{"formula": "a-InGaO (In:Ga = 1:2)", "case": "O atom (bonded to 2 In and 1 Ga; 3.65 Å from the defect) at interstitial H (charge -1; as H on metal; nearest metals In at 1.8 Å, In at 2.0 Å, Ga at 2.8 Å, In at 3.0 Å and In at 3.6 Å)", "xc": "HSE06 on r²SCAN geometries", "remark": "such values missed their lab check; a learned potential made the glass; usually not the lowest form at this charge; includes a lasting rearrangement of the glass", "C_Q(¹⁷O) [MHz]": 4.82}
{"formula": "gaseous chlorosilane (SiH3Cl)", "case": "Cl atom (bonded to Si), molecule in vacuo", "xc": "RPBE ΔSCF on r²SCAN+rVV10 geometries", "Cl 2p3/2 core-electron binding energy (CEBE) relative to vacuum after calibration to a single measured line [eV]": 206.22, "EB(Cl 2p3/2) − EB(Cl 2p3/2, Cl bonded to H in HCl gas) [eV]": -1.17}
{"formula": "electron-attachment-induced cleavage of vapor-phase SiBrI₃ into neutral SiI₃ and the atomic bromine anion", "xc": "ωB97M-V//ωB97X-D3(BJ)", "remark": "not checked against measurements", "thermodynamic threshold (T = 0 K) [eV]": 0.33}
{"formula": "VN", "sg": "P-6m2", "xc": "r2SCAN meta-GGA", "bulk modulus K [GPa]": 359, "experiment": "VN (Fm-3m): bulk modulus = 267.7 GPa (film, from elastic constants measured by line-focus acoustic microscopy)"}